At the DFT-PBEsol level, a tetragonal MgCu₄P₂(001) slab (P4₂/mnm) (3.7 Å slab) shows a density of states within about 0.2 eV of the Fermi energy of 0.179 states/eV per atom.

According to DFT-PBEsol, Zn substituting for Pt in hexagonal Mg₄IrPtAl₂ (P-6m2) (1 out of 4) (remark: doubtful) has a density of states within about 0.4 eV of the Fermi energy of 0.339 states/eV per atom.

At the DFT-r2SCAN level, a neutral vacant Zr site in orthorhombic CsUZrTe₅ (Pmma) (relative to the pure elements, supercell of 32 atoms) (remark: doubtful) shows an energy of formation of 3.8 eV.

At the rev-vdW-DF2 level, W3AgRh8 (P1) (close pair) shows a density of states within about 0.4 eV of the Fermi energy of 0.712 states/eV per atom.

At the DFT-r2SCAN level, the (11-20) surface of Mn2ZnC (R-3m) (5.6 Å film) (remark: doubtful) shows a surface formation energy of 2.0 J/m^2.

At the r²SCAN+D3(BJ)-ATM level, an orthorhombic Au₄CuGa(010) slab (Cmmm) (16.3 Å slab) shows a density of states within about 0.2 eV of the Fermi energy of 0.266 states/eV per atom.

According to vdW-DF-cx, a neutral vacant Sr site (site 1 of 2) in rhombohedral KSr₂InBr₆ (R3) (relative to the pure elements, supercell of 30 atoms) (remark: doubtful: it includes the strain energy of another functional's geometry) has an energy of formation of 5.2 eV.

According to DFT-PBEsol, InAsO4 (I41/amd) has a total (electronic + ionic) dielectric constant of 11.

According to optPBE-vdW, a (100)-oriented film of MgHfBi (~11 Å thick ({110} of the parent tetragonal lattice)) has a theoretical band-gap energy of 0.0 eV.

At the SevenNet-l3i5 (machine-learned potential) level, Zn substituting for Cu in tetragonal CuHg₂GaTe₄ (I-4) (1 out of 5) shows a substitution energy E_sub of -0.5 eV.

At the DFT-r2SCAN level, an orthorhombic ordered AlP₀.₂As₀.₂Sb₀.₆(010) slab (Imm2) (8.4 Å slab) shows an ionization potential of 5.0 eV.

According to DFT-HSE06, BaLaZn2Si2 (P-3m1) has a density of states within about 0.2 eV of the Fermi energy of 0.461 states/eV per atom.

According to DFT-r2SCAN, tetragonal Zr₄AlAs (P4/mcc) has a density of states within about 0.4 eV of the Fermi energy of 0.599 states/eV per atom.

According to DFT-HSE06, a (100)-oriented film of SrScIn (roughly 7 angstroms thick, using the ordered phase's crystallographic axes, outermost indium atoms replaced by aluminum) has a theoretical band-gap energy of 0.0 eV.

At the DFT-HSE06 level, Re substituting for Zr in ZrV2O7 (Pa-3) (1 in 4) (remark: doubtful) shows a substitution energy E_sub of 7.9 eV.

According to SevenNet-l3i5 (machine-learned potential), Ga substituting for Al in tetragonal Pd₃Al (P4/mbm) (1 out of 8) has a substitution energy E_sub of 0.5 eV.

According to BEEF-vdW, cubic NbCo₂Ga (Fm-3m) has a net magnetization of 0.5 μB per atom. As measured, it has a saturation moment per atom of 0.4525 μB (5 K, SQUID magnetometry).

According to DFT-HSE06, a neutral vacant Sc site (14-fold site) in orthorhombic Sc₆ZnAl₅ (Cmmm) (relative to the pure elements, supercell of 36 atoms) (remark: doubtful: it includes the strain energy of another functional's geometry) has an energy of formation of 1.7 eV.

According to PET-MAD-S 1.6 (machine-learned potential), tetragonal Mg₄RhCu (I422) has a Hill shear modulus of 27.71 GPa, a VRH Young's modulus of 72.58 GPa, a C11 of 89.89 GPa, a C12 of 68.12 GPa, a C13 of 34.94 GPa and a C33 of 115.6 GPa.

At the DFT-PBEsol level, rhombohedral Sc₈As₃PSe₄ (R-3m) shows a V/N of 20 Å^3/atom.

According to DFT-HSE06, a neutral Pt-on-Ga antisite in monoclinic Rh₆PtGa (C2/m) (periodic cell with 32 atoms) has a density of states within about 0.4 eV of the Fermi energy of 0.835 states/eV per atom.

At the DFT-HSE06 level, a trigonal MnFe₄Co(11-20) slab (P3m1) (3.6 Å slab) (remark: doubtful: a missing or small moment may come from starting with too little spin, or none) shows a density of states within about 0.2 eV of the Fermi energy of 0.474 states/eV per atom.

According to PET-OMat-S (machine-learned potential), a hexagonal Ti₄C₂AsP(11-20) slab (P-6m2) (6.3 Å slab) has a surface formation energy of 2.1 J/m^2.

According to DFT-r2SCAN, S substituting for N (next to 2 Al and 2 Ga) in orthorhombic YGa₂AlN₄ (Pmm2) (6.25% S doping) has an a-axis lattice constant of 3.337 Å, a unit-cell parameter b of 6.846 Å, a c of 4.587 Å, an average nearest-neighbor distance at the 4-coordinate dopant site of 2.338 Å and a ΔV/V (per-atom volumes) of 4.529 %.

At the DFT-HSE06 level, BaTeSe (Imm2) shows a density of states within about 0.4 eV of the Fermi energy of 0.143 states/eV per atom.

At the r²SCAN+rVV10 level, Ag substituting for Al in rhombohedral BiAlO3 (R3c) (1 in 8) (remark: doubtful: it includes the strain energy of another functional's geometry) shows a substitution energy E_sub of 9.8 eV.

At the SevenNet-l3i5 (machine-learned potential) level, IrRuNi6Ge2Si6 (R3) shows a C44 of 36.44 GPa, a Γ-point frequency of the computational cell's topmost phonon branch of 415.9 cm^-1, an energy relative to the composition-weighted average of RuNi₃GeSi₃ and IrNi₃GeSi₃ in their R3 forms of -0.760 meV per atom, a polycrystalline Poisson's ratio ν (Hill average) of 0.400, a longitudinal wave velocity of the polycrystalline aggregate of 4.978 km/s and a polycrystalline shear wave velocity of 2.032 km/s.

According to r²SCAN+rVV10, the neutral H interstitial in monoclinic ordered Cd₀.₂Zn₀.₈S (Cm) (periodic cell with 30 atoms) has a total spin moment per cell of 0.932 μB and a largest single-site spin moment (m_max) of 0.161 μB.

At the DFT-r2SCAN level, the (10-10) surface of ScAg3Zn2 (P63/mmc) (7.7 Å film) shows a WF of 4.2 eV.

According to DFT-HSE06, a (11-20) film of Pt2NiAg (about 8 Å thick, with Au for the outermost Ag) has a density of states within about 0.2 eV of the Fermi energy of 0.290 states/eV per atom, a spin polarization near the Fermi level of -23.70 % and a largest single-site spin moment (m_max) of 1.448 μB.

At the rVV10 level, Al substituting for Mg in tetragonal ordered Mg₀.₂Hg₀.₄Zn₀.₄Te (I-4m2) (1 out of 5) (remark: doubtful: it includes the strain energy of another functional's geometry) shows a substitution energy E_sub of 1.2 eV.

According to DFT-r2SCAN, cubic Ca₂Rh₆B (Fm-3m) has a V/N of 15 Å^3/atom.